TiSiC₂ (space group P4̄m2) / LAK / hole conductivity effective mass (directional harmonic mean) 1.258 m0
GeGa₂Te₄ (space group R3̄m), external pressure of 3 GPa / r²SCAN+D3(BJ) / a-axis lattice constant 3.871 Å / cell parameter along the c axis 40.63 Å / ρ 6.827 g/cc / mean nearest-neighbour (NN) spacing 2.728 Å / shortest bond length from Ge to its first coordination sphere 2.799 Å / largest Ge–ligand distance in the first coordination shell 2.799 Å
Zr₃GeO₈ (space group C2/m) / rigid-ion Morse (force field) (remark: without LO-TO splitting) / highest Γ-point phonon frequency 955 cm⁻¹
SrPbSnTiO₆ (space group I4̄), under biaxial strain of +0.75% in the (100) plane / HSE06 / calculated smallest direct gap 4.315 eV
CuPt-ordered InGaSb₂ / PBEsol / V/N 32 Å3/atom
InVN2Cl2 (space group Cm) / PBE+D3(BJ) / V/N 19 Å3/atom
Sn₂CO₆ (space group C2) / PBEsol / ρ 5.410 g/cc / mean nearest-neighbour (NN) spacing 1.635 Å / a-axis lattice constant 7.683 Å / b lattice parameter 4.587 Å / cell parameter along the c axis 6.052 Å / conventional unit cell angle β 96.13 deg
HgPbS2 (space group P4/mmm) / PBEsol / a-axis lattice constant 4.027 Å / cell parameter along the c axis 5.664 Å / ρ 8.529 g/cc / mean nearest-neighbour (NN) spacing 2.832 Å
WMoS₄ (space group P6̄m2), +2.4% axial strain along [112̄0] at fixed cross-section / PBE0@PBE / calculated smallest direct gap 2.617 eV; vs observed: unstrained WMoS4 (alloy, P63/mmc): smallest direct gap 1.92 eV (80 K, reflectance)
tetragonal KSbF₆ (space group P4₂/mcm) / WC / V/N 18 Å3/atom
ZrHfN₂ (space group P4/mmm) / PBE / density of states within about 0.2 eV of the Fermi energy 0.301 states/eV per atom / average v_F 10.40 10⁵ m/s
Cd₅SeTe₄ (space group C2/m) / LDA / calculated electronic band gap 0.0 eV; vs observed: Cd5SeTe4 (alloy, F-43m): band gap 1.43 eV (photoluminescence)
CdZnO₂ (space group P3m1), biaxially strained by +1.5% in the (101̄0) plane, cell otherwise fixed / PBEsol / mean nearest-neighbour (NN) spacing 2.036 Å / shortest bond length from O to its first coordination sphere 1.958 Å / largest O–ligand distance in the first coordination shell 2.223 Å
Ga₅AlP₃As₃ (space group Pmm2) / PBEsol / largest Ga–ligand distance in the first coordination shell 2.436 Å
YScO₃ (space group P6₃/mmc) / r2SCAN / polycrystalline shear modulus in the Voigt-Reuss-Hill approximation 75.31 GPa / E_VRH 196.0 GPa / energy difference ΔE with respect to the R3̄ phase -20.61 meV atom⁻¹ / polycrystalline Poisson's ratio ν (Hill average) 0.301 / longitudinal wave speed c_L in a polycrystal 7.711 km/s
Hf₂Zr₂TiN₅ (space group Immm), biaxially strained by -3% in the (010) plane, cell otherwise fixed / PBEsol / mean nearest-neighbour (NN) spacing 2.150 Å / shortest bond length from Ti to its first coordination sphere 2.121 Å / largest Ti–ligand distance in the first coordination shell 2.238 Å